K3Ta2AsS11 in Cc, No. 9, structure relaxed at the r²SCAN level
functional: DD-r²SCANH with spin-orbit coupling
calculated bandgap: 3.36 eV
lab value: optical gap = 2.21 eV (powder, electronic absorption spectroscopy)

Sr2CaWO6 in P21/c, on the r2SCAN structure
functional: HSE06
calculated bandgap: 4.65 eV
lab value: band gap = 3.6 eV (powder, diffuse reflectance)

chalcopyrite AgAlSe2 in I-42d, No. 122, structure relaxed at the r²SCAN level
functional: G0W0 from r²SCAN
calculated bandgap: 2.60 eV
lab value: band gap = 2.55 eV

antifluorite Be2C
functional: HSE06+D3
calculated bandgap: 1.94 eV

1T-TiSe2
functional: AM05
calculated bandgap: 0.00 eV
lab value: band gap = 0.08 eV (1T, normal (undistorted) phase, single crystal, ARPES)

La2ZrS5 in Pnma, No. 62
functional: r²SCAN0
calculated bandgap: 2.77 eV

Rb3Ta2AsS11 in Cc, No. 9
functional: optB88-vdW
calculated bandgap: 1.78 eV
lab value: optical gap = 2.21 eV (powder, electronic absorption spectroscopy)

Cs2SnP2Se6 in P2_1/c, No. 14, at the r2SCAN+rVV10 geometry
functional: G0W0 from r²SCAN, plus r²SCAN's shift by spin-orbit coupling
calculated bandgap: 3.28 eV
lab value: band gap = 2.06 eV (monoclinic)

Mn2Mo3O8 in P63mc, on the r2SCAN+U structure
functional: B3LYP
calculated bandgap: 2.90 eV

NaCl-type CaTe, at the r2SCAN+rVV10 geometry
functional: G0W0 from r²SCAN, plus r²SCAN's shift by spin-orbit coupling
calculated bandgap: 2.91 eV
lab value: optical gap = 4.1 eV

Cs2HgCl4 in Pnma
functional: HSE06, corrected for spin-orbit coupling
calculated bandgap: 4.41 eV

TlAgTe2 in I-4m2, No. 119, at the r2SCAN+rVV10 geometry
functional: HISS
calculated bandgap: 0.00 eV
lab value: TlAgTe2 (phase not stated): band gap = 0.6 eV

spinel MnFe2O4, lattice parameters and atomic positions from r2SCAN+U
functional: PBE0
calculated bandgap: 2.36 eV
lab value: MnFe2O4 (Fd-3m): band gap = 1.5 eV (nanostructure, 6 nm, diffuse reflectance)

B4C in Cm, No. 8, structure relaxed at the r²SCAN level
functional: HSE06
calculated bandgap: 3.80 eV
lab value: B4C (rhombohedral, R-3m): band gap = 2.1 eV (298 K, listed as direct)

α-Na2B4O7
functional: LAK
calculated bandgap: 4.92 eV

LiZnN in F-43m, No. 216, structure relaxed at the r²SCAN level
functional: B3LYP
calculated bandgap: 2.33 eV
lab value: band gap = 1.98 eV (photoacoustic spectroscopy)